Computed values

| Crystal | Symmetry | Case | Functional | Result | experiment |
|---|---|---|---|---|---|
| CuBiS2 | Pnma | -1.6% uniaxial strain along [001] | PBEsol | min. optical phonon freq. at Γ (imag. as negative) 25.43 cm-1; isotropic average of the lattice thermal conductivity tensor at 300 K 2.716 W m-1 K-1; average lattice thermal conductivity of the isotopically pure crystal at 300 K 2.720 W m-1 K-1 | unstrained CuBiS2 (Pnma): thermal conductivity 0.5 W/(m K) (300 K) |
| YZnGa | P63mc | - | PBEsol | min. optical phonon freq. at Γ (imag. as negative) 110.5 cm-1 | - |
| Cd3In2GaP3Se3 | Cm | +0.8% biaxial strain in the (010) plane | PET-OMat-S (machine-learned potential) | min. optical phonon freq. at Γ (imag. as negative) 45.12 cm-1 | - |
| VP2 | C2/m | +1.6% uniaxial strain along [001], other dimensions held | r2SCAN | min. optical phonon freq. at Γ (imag. as negative) 221.8 cm-1 | - |
| bromellite (BeO) | - | +1.8% shear strain between [11-20] and [0001] | PBEsol | min. optical phonon freq. at Γ (imag. as negative) 323.4 cm-1; isotropic average of the lattice thermal conductivity tensor at 300 K 359.7 W m-1 K-1; κL (⊥ c, 300 K) 359.2 W m-1 K-1; lattice thermal conductivity κL along c at 300 K 360.6 W m-1 K-1; average lattice thermal conductivity of the isotopically pure crystal at 300 K 367.3 W m-1 K-1 | unstrained BeO (P63mc): thermal conductivity 210 W/(m K) (300 K); unstrained BeO (bromellite, P63mc): thermal conductivity 370 W/(m K) (in the basal plane); unstrained BeO (wurtzite, P63mc): thermal conductivity 260 W/(m K) |
| Ga3AlAs2Sb2 | Cmm2 | - | PBEsol | min. optical phonon freq. at Γ (imag. as negative) 57.26 cm-1; isotropic average of the lattice thermal conductivity tensor at 300 K 21.25 W m-1 K-1; average lattice thermal conductivity of the isotopically pure crystal at 300 K 21.57 W m-1 K-1 | - |
| cubic Sc6TaVO2 | No. 225 | - | SevenNet-0 (machine-learned potential) | min. optical phonon freq. at Γ (imag. as negative) -84.65 cm-1 | - |
| rhombohedral Ta2TiNb3 | No. 166 | on the lattice of Ta2Nb3V | PBEsol | min. optical phonon freq. at Γ (imag. as negative) 127.7 cm-1 | - |
| hexagonal Cu5Si | No. 189 | -3% uniaxial strain along [11-20], other dimensions held | HSE06 | min. optical phonon freq. at Γ (imag. as negative) 102.1 cm-1 | - |
| orthorhombic SrCa2Ga4 | No. 71 | +3.6% biaxial strain in the (001) plane, other dimensions held | r2SCAN | min. optical phonon freq. at Γ (imag. as negative) 65.22 cm-1 | - |
| AuAg2In | I4/mmm | - | PBEsol | min. optical phonon freq. at Γ (imag. as negative) 77.05 cm-1 | - |
| Hg2OS | Cm | - | SevenNet-l3i5 (machine-learned potential) | min. optical phonon freq. at Γ (imag. as negative) 15.91 cm-1 | - |